Compound  Space group  Theory  Remark  Bulk modulus B_0 [GPa]  experiment
Ge3SSe2  Immm  LDA  -  72  -
B2 GaRu  No. 221  PBEsol  -  228  -
copper gallium telluride  No. 141  PET-MAD-S 1.6 (machine-learned potential)  -  61  CuGaTe2 (I-42d): bulk modulus = 51.5 GPa (from speeds of sound)
WHfO4  No. 47  PET-OMAD-S (machine-learned potential)  -  244  -
cubic perovskite barium ruthenate  -  AM05  doubtful  175  -
NiCo3Fe4  No. 123  MACE-MPA-0 (machine-learned potential)  -  197  -
InTlK2  No. 216  PBE  -  14  -
BiCa6SbN2  No. 225  PET-OMat-S (machine-learned potential)  -  55  -